First-principles data

- trigonal Mo4S2SeTe5 (No. 156): rev-vdW-DF2 (remark: without LO-TO splitting) highest optical phonon frequency at Γ 385 cm^-1
- Pb2TiRuO6 (I4/m): SevenNet-0 (machine-learned potential) (remark: without LO-TO splitting) highest optical phonon frequency at Γ 698 cm^-1
- Al4TeSeS2 (P3m1), at 1.5 GPa: PET-OMAD-S+D3(BJ) (machine-learned potential) (remark: without LO-TO splitting) highest optical phonon frequency at Γ 481 cm^-1
- rhombohedral SnMg2GeO6 (No. 146): MACE-MPA-0+D3(BJ) (machine-learned potential) (remark: without LO-TO splitting) highest optical phonon frequency at Γ 696 cm^-1
- AlBNP (P3m1), at 5 GPa: PET-OMAD-S+D3(BJ) (machine-learned potential) (remark: without LO-TO splitting) highest optical phonon frequency at Γ 874 cm^-1
- tetragonal ZrNbSr2O6 (No. 123): MACE-MPA-0 (machine-learned potential) (remark: without LO-TO splitting) highest optical phonon frequency at Γ 653 cm^-1
- B2 RuGa (Pm-3m): MACE-MPA-0 (machine-learned potential) (remark: without LO-TO splitting) highest optical phonon frequency at Γ 179 cm^-1
- trigonal In3Ni2 (No. 164), biaxially strained by +2% in the (0001) plane: GGA-PBE (remark: without LO-TO splitting) highest optical phonon frequency at Γ 207 cm^-1
- orthorhombic Au2GePSb (No. 38): SevenNet-0 (machine-learned potential) (remark: doubtful: it relaxed to a cell whose proportions differ from the given one's by over 8%; without LO-TO splitting) highest optical phonon frequency at Γ 336 cm^-1
- HfSn3O8 (P-4m2): GGA-PBEsol (remark: without LO-TO splitting) highest optical phonon frequency at Γ 701 cm^-1
- trigonal MgHgSe2 (No. 156): r²SCAN (remark: without LO-TO splitting) highest optical phonon frequency at Γ 270 cm^-1
- half-Heusler ScPtSb (F-43m): GGA-PBEsol (remark: without LO-TO splitting) highest optical phonon frequency at Γ 229 cm^-1
- wurtzite CuCl (P63mc), -1% uniaxial strain along [1-100]: PBE+D3(BJ) (remark: without LO-TO splitting) highest optical phonon frequency at Γ 271 cm^-1; vs measured: unstrained CuCl (F-43m): highest zone-centre phonon 173 cm⁻¹ (single crystal, 80 K, Raman)
- rhombohedral BiInAu4 (No. 146), +1.5% axial strain in the [0001] direction: GGA-PBEsol (remark: without LO-TO splitting) highest optical phonon frequency at Γ 183 cm^-1
- trigonal Hg2Cd4STe5 (No. 156): LDA (remark: without LO-TO splitting) highest optical phonon frequency at Γ 268 cm^-1
- GeSi3O8 (Immm), +3% biaxial strain in the (010) plane, other dimensions held: GGA-PBEsol (remark: without LO-TO splitting) highest optical phonon frequency at Γ 838 cm^-1
- monoclinic RuSrO3 (No. 12): MACE-MPA-0 (machine-learned potential) (remark: without LO-TO splitting) highest optical phonon frequency at Γ 639 cm^-1
- hexagonal close-packed Ti: GGA-PBE (remark: without LO-TO splitting) highest optical phonon frequency at Γ 180 cm^-1
- hexagonal AlWHf (No. 187): r²SCAN (remark: without LO-TO splitting) highest optical phonon frequency at Γ 237 cm^-1
- cubic MoC (No. 225): r²SCAN (remark: without LO-TO splitting) highest optical phonon frequency at Γ 352 cm^-1
- Zr3Tl (Pm-3n): LDA (remark: without LO-TO splitting) highest optical phonon frequency at Γ 248 cm^-1
- rhombohedral TiZnCSe (No. 160): GGA-PBE (remark: without LO-TO splitting) highest optical phonon frequency at Γ 791 cm^-1
- WPt (P4/mmm), -1.5% uniaxial strain along [110]: PET-OMat-S (machine-learned potential) (remark: without LO-TO splitting) highest optical phonon frequency at Γ 156 cm^-1
- ScBN2 (P3m1): SevenNet-l3i5 (machine-learned potential) (remark: without LO-TO splitting) highest optical phonon frequency at Γ 1101 cm^-1
- Zr3Ge3N8 (R3): SevenNet-0 (machine-learned potential) (remark: without LO-TO splitting) highest optical phonon frequency at Γ 758 cm^-1
- tetragonal NbN (No. 109): GGA-PBE (remark: without LO-TO splitting) highest optical phonon frequency at Γ 571 cm^-1
- ZnPbSe2, ultrathin sheet, in-plane strain: +4.5%, biaxial: LDA (remark: without LO-TO splitting) highest optical phonon frequency at Γ 225 cm^-1
- monoclinic Al3Ga2ScN6 (No. 12): GGA-PBEsol (remark: without LO-TO splitting) highest optical phonon frequency at Γ 706 cm^-1
- orthorhombic Ge7Si (No. 38), +6.75% shear deformation between [001] and [100]: Tersoff (force field) (remark: without LO-TO splitting) highest optical phonon frequency at Γ 432 cm^-1
- GeGaSbS4 (I-4m2): MACE-MPA-0 (machine-learned potential) (remark: without LO-TO splitting) highest optical phonon frequency at Γ 268 cm^-1
- monoclinic FeRuTe2Se2 (No. 10), biaxially strained by +0.5% in the (100) plane: r²SCAN (remark: doubtful; without LO-TO splitting) highest optical phonon frequency at Γ 292 cm^-1
- TiSiO4 (Cmmm): PBE+U (remark: without LO-TO splitting) highest optical phonon frequency at Γ 829 cm^-1